Computed values

compound  symmetry  system  functional  calculated smallest direct gap [eV]  measured
AlGaO3  R32, #155  -  revPBE  3.948  AlGaO3 (alloy, R-3c): band gap = 6.45 eV (film, XPS energy-loss onset)
CdSTe2Zn2  Cm, #8  -  HSE06  1.628  -
CaS6Sb2Ti  R3, #146  -  PBEsol  0.741  -
zirconium tetrafluoride (ZrF4)  Ccce, #68  under 6 GPa  PBE+D3(BJ)  5.666  -
BaCdPF  P4/nmm  -  GW (G0W0 from PBE)  1.875  -
AlAs3Ga2  I-4m2, #119  uniaxial strain ∥ [110]: +2%  HSE06@PBE  1.197  -
Zr2SnPtSe8  -  sheet  HSE06@PBE  0.927  -
vanadium(V) oxide (V2O5)  -  ultrathin sheet, both in-plane lattice constants changed by +1.5%  revPBE  1.821  -